{"compound": "Mo3Al5", "space_group": "P4/mmm", "system": "+3% shear strain between [110] and [001]", "method": "DFT-LDA", "calculated band gap [eV]": 0.0}
{"compound": "Zn₂MgO₃", "space_group": "I-4m2", "system": "+2.4% biaxial strain in the (001) plane", "method": "DFT (PBEsol)", "relative change in the (001) interplanar spacing [%]": -3.946}
{"compound": "ordered ZnS₀.₂Se₀.₆Te₀.₂", "space_group": "Imm2", "system": "-1.6% biaxial strain in the (001) plane", "method": "RPBE", "volume per atom [Å3/atom]": 25}
{"compound": "BaLiAs", "space_group": "P-6m2", "method": "PBE0", "calculated E_g^dir [eV]": 1.919}
{"compound": "ordered MoSe₁.₅Te₀.₅", "space_group": "P-3m1", "method": "WC", "calculated band gap [eV]": 0.2, "observed": "MoSe1.5Te0.5 (alloy, P63/mmc): optical gap = 1.42 eV (1 layer, photoluminescence peak)"}
{"compound": "MoS2", "system": "sheet, +1% uniaxial strain in its plane, at right angles to a shortest lattice vector", "method": "non-SCC DFTB+LJ (tight binding)", "remark": "without LO-TO splitting", "highest optical phonon frequency at Γ [cm⁻¹]": 724}
{"compound": "GeSi₂", "space_group": "P3m1", "method": "GFN1-xTB (tight binding)", "B_0 [GPa]": 80}
{"compound": "TiN", "space_group": "F-43m", "method": "revPBE", "B_0 [GPa]": 190, "observed": "TiN (rock-salt, Fm-3m): bulk modulus = 318 GPa"}
{"compound": "Hf3SnS8", "space_group": "P-3m1", "method": "SevenNet-l3i5+D3(BJ) (machine-learned potential)", "volume per atom [Å3/atom]": 22}
{"compound": "ordered Nb₀.₅Ta₀.₅C", "space_group": "P4/mmm", "method": "DFT-LDA", "volume per atom [Å3/atom]": 11}
{"compound": "ordered PbHf₀.₅Ti₀.₅O₃", "space_group": "P4/mmm", "method": "DFT (PBE)", "volume per atom [Å3/atom]": 13}
{"compound": "Cu₃PAs", "space_group": "P-6m2", "method": "DFT (PBEsol)", "remark": "without LO-TO splitting", "highest optical phonon frequency at Γ [cm⁻¹]": 410}
{"compound": "InGaAlN3", "space_group": "P3m1", "method": "PET-OMat-S (machine-learned potential)", "second-order elastic constant C44 [GPa]": 68.62, "isotropic Poisson ratio (VRH)": 0.269, "estimated Vickers hardness (empirical correlation) [GPa]": 12.42, "speed of sound (longitudinal, polycrystalline) [km s⁻¹]": 6.880, "speed of sound (shear waves, polycrystal) [km s⁻¹]": 3.867, "Debye temperature from elastic wave velocities [K]": 548.3}
{"compound": "ordered In₀.₅Ga₀.₅Se₀.₅Te₀.₅", "system": "2D form", "method": "hybrid DFT (HSE06)", "remark": "doubtful", "E_vac − E_VBM [eV]": 5.5}
{"compound": "CdLi₂SiTe₄", "space_group": "I-4", "system": "+2.25% shear strain between [100] and [001]", "method": "PW91", "remark": "doubtful", "electron effective mass m* [m_e]": 0.60}
{"compound": "WMoGeSi3", "space_group": "P4mm", "system": "+1.2% biaxial strain in the (001) plane", "method": "DFT (PBE)", "E_strained − E_unstrained [meV per atom]": 5.420, "mean in-plane stress σ_∥ (positive = tensile) [GPa]": 5.184}
{"compound": "PbTa2O6", "space_group": "Pnma", "system": "+1.6% uniaxial strain along [001], other dimensions held", "method": "DFT (PBEsol)", "electron effective mass m* [m_e]": 1.10}
{"compound": "ordered Ga₀.₂Al₀.₈As", "space_group": "R3m", "system": "+1% biaxial strain in the (11-20) plane", "method": "DFT (PBEsol)", "relative change in the (11-20) interplanar spacing [%]": -0.588}
{"compound": "PbLa₃", "space_group": "Pm-3m", "method": "PET-OMat-S (machine-learned potential)", "volume per atom [Å3/atom]": 33}
{"compound": "Hf4AgZnAl6", "space_group": "C2/m", "method": "MACE-MPA-0 (machine-learned potential)", "formation enthalpy [eV/atom]": -0.4}
{"compound": "rock-salt InN", "space_group": "Fm-3m", "method": "DFT (PBE)", "B_0 [GPa]": 160, "observed": "bulk modulus = 170 GPa"}
{"compound": "ordered Hf₀.₂₅Ti₀.₇₅O₂", "space_group": "Cmmm", "system": "+2% uniaxial strain along [100]", "method": "GFN1-xTB (tight binding)", "calculated E_g^dir [eV]": 1.500}
{"compound": "ZrTiSi2", "space_group": "Pmc21", "method": "DFT (r2SCAN)", "density of states within about 0.2 eV of the Fermi energy [states/eV per atom]": 0.256}
{"compound": "ordered ZnIn₀.₅Al₁.₅O₄", "space_group": "Cm", "method": "SevenNet-0 (machine-learned potential)", "B_0 [GPa]": 168}
{"compound": "ordered Al₀.₅Ga₁.₅O₃", "space_group": "Cm", "system": "-0.75% biaxial strain in the (001) plane", "method": "DFT (PBEsol)", "distance from oxygen to the furthest atom in its first coordination sphere [Å]": 2.057, "relative change in the (001) interplanar spacing [%]": 0.485}
{"compound": "ordered Cd₀.₅Zn₀.₅S₀.₅Se₀.₅", "space_group": "Pmm2", "system": "+2.4% uniaxial strain along [010]", "method": "DFT (PBEsol)", "distance from zinc to the furthest atom in its first coordination sphere [Å]": 2.459, "⟨ε_⊥⟩ [%]": -0.798}
{"compound": "ordered Sc₀.₅Al₀.₅N", "space_group": "P4/mmm", "method": "DFT-LDA", "calculated band gap [eV]": 0.5}
{"compound": "YScO₃", "space_group": "P3m1", "method": "SevenNet-0 (machine-learned potential)", "formation enthalpy [eV/atom]": -3.5}
{"compound": "AlTe (aluminum monotelluride)", "system": "2D form", "method": "DFT (PBEsol)", "mean 2D Young's modulus [N/m]": 21.58}
{"compound": "mitrofanovite Pt₃Te₄", "space_group": "R-3m", "method": "r2SCAN+rVV10", "remark": "doubtful: it includes the strain energy of another functional's geometry", "formation enthalpy [eV/atom]": -0.4}
{"compound": "sphalerite zinc(II) selenide", "system": "+3% biaxial strain in the (001) plane", "method": "MACE-MPA-0 (machine-learned potential)", "E_strained − E_unstrained [meV per atom]": 8.448, "mean in-plane stress σ_∥ (positive = tensile) [GPa]": 1.823}
{"compound": "Ti3SSe5", "system": "sheet", "method": "DFT-LDA", "calculated band gap [eV]": 0.0}